[r²SCAN] Ag₃AuLa₄ in P4/mmm, at 1 GPa: cell volume per atom = 27.1 Å^3/atom
[rev-vdW-DF2] NaTaI6 in C2/m, -2% biaxial strain in the (010) plane: cell volume per atom = 37.3 Å^3/atom
[GGA-PBEsol] Br₃HgK in Pm-3m: cell volume per atom = 33.4 Å^3/atom
[HSE06] Mo₁₀W in C2/m: cell volume per atom = 15.4 Å^3/atom
[r²SCAN] CoGe₂In₃Sc₃ in P-62m: cell volume per atom = 19.2 Å^3/atom
[GGA-PBEsol] CuLa₄PdSn₈ in Cm: cell volume per atom = 26.0 Å^3/atom
[r2SCAN+D3(BJ)-ATM] Mo5W4Al in P4/mmm: cell volume per atom = 15.6 Å^3/atom
[GGA-PBEsol] Al₅Cu₃Ru in I-4m2: cell volume per atom = 15.4 Å^3/atom
[GGA-PBEsol] CMn₂SiZr in Cmcm, spins alternating (100) planes: cell volume per atom = 12.1 Å^3/atom
[r²SCAN] CaF₆In in Fm-3m, -1.5% biaxial strain in the (001) plane: cell volume per atom = 19.6 Å^3/atom
[r2SCAN+rVV10] GaIr in P6₃/mmc: cell volume per atom = 15.7 Å^3/atom; vs experiment: GaIr (Pm-3m): volume 13.55 Å³/atom (diffraction)
[r²SCAN] HfO₆TaZr in Cmmm: cell volume per atom = 10.6 Å^3/atom
[GGA-PBEsol] Ga₂In₃N₅ in I4/mmm: cell volume per atom = 11.5 Å^3/atom
[GGA-PBEsol] HgPbSeTe in P4mm: cell volume per atom = 28.3 Å^3/atom
[GGA-PBEsol] lacunar spinel GaNb₄S₈, at 2 GPa: cell volume per atom = 18.3 Å^3/atom; vs experiment: GaNb4S8 (F-43m) at ambient pressure: volume 19.14 Å³/atom (293 K, diffraction)
[GGA-PBEsol] Tl3SbF6 in R3: cell volume per atom = 19.7 Å^3/atom
[r2SCAN+rVV10] AgHgPS4 in I-4: cell volume per atom = 23.8 Å^3/atom
[SG4] GeTi₃ in Pm-3n: cell volume per atom = 15.5 Å^3/atom
[r²SCAN] D019 WIr3 in P63/mmc, +1.6% biaxial strain in the (11-20) plane: cell volume per atom = 14.8 Å^3/atom; vs experiment: unstrained WIr3 (P63/mmc): volume 14.35 Å³/atom (diffraction)
[r²SCAN] FHLa₂S₂ in Pmmn: cell volume per atom = 18.9 Å^3/atom
[PET-MAD-S 1.6 (machine-learned potential)] Cs₂GeMgS₄ in I-42m: cell volume per atom = 29.0 Å^3/atom
[EAM (force field)] FeNi₄Pd₄ in C2/m, +2% biaxial strain in the (100) plane: cell volume per atom = 13.3 Å^3/atom
[HSE06] Ca₂MoN₄Sr in Pmn2₁: cell volume per atom = 17.4 Å^3/atom
[vdW-DF] Al2In2PAsSb2 in Amm2: cell volume per atom = 30.4 Å^3/atom
[r2SCAN+rVV10] Al₄AuCuZr₆ in I4/mmm: cell volume per atom = 18.7 Å^3/atom
[GGA-PBEsol] AsLa₃S₃ in P2₁/m: cell volume per atom = 28.0 Å^3/atom
[LDA] CeV2 in P6/mmm: cell volume per atom = 17.5 Å^3/atom
[GGA-PBEsol] CCr₂Sc₂Si₂ in C2/m: cell volume per atom = 13.9 Å^3/atom
[GGA-PBEsol] CuAu-type copper indium sulfide, +0.5% uniaxial strain along [110]: cell volume per atom = 20.8 Å^3/atom; vs experiment: unstrained CuInS2 (I-42d): volume 21.04 Å³/atom (diffraction)
[HSE06+D3] C₂H₁₂B₂N₂ in P2₁/c, at 6 GPa: cell volume per atom = 5.8 Å^3/atom; vs experiment: C2H12B2N2 (P21/c) at ambient pressure: volume 7.55 Å³/atom (100 K, diffraction)
[OFR2] BN₃Zr₄ in Pm-3m: cell volume per atom = 12.5 Å^3/atom
[GGA-PBEsol] scheelite-type lutetium orthovanadate, -2.4% biaxial strain in the (110) plane: cell volume per atom = 11.0 Å^3/atom; vs experiment: unstrained LuVO4 (I41/amd): volume 12.80 Å³/atom (298 K, diffraction)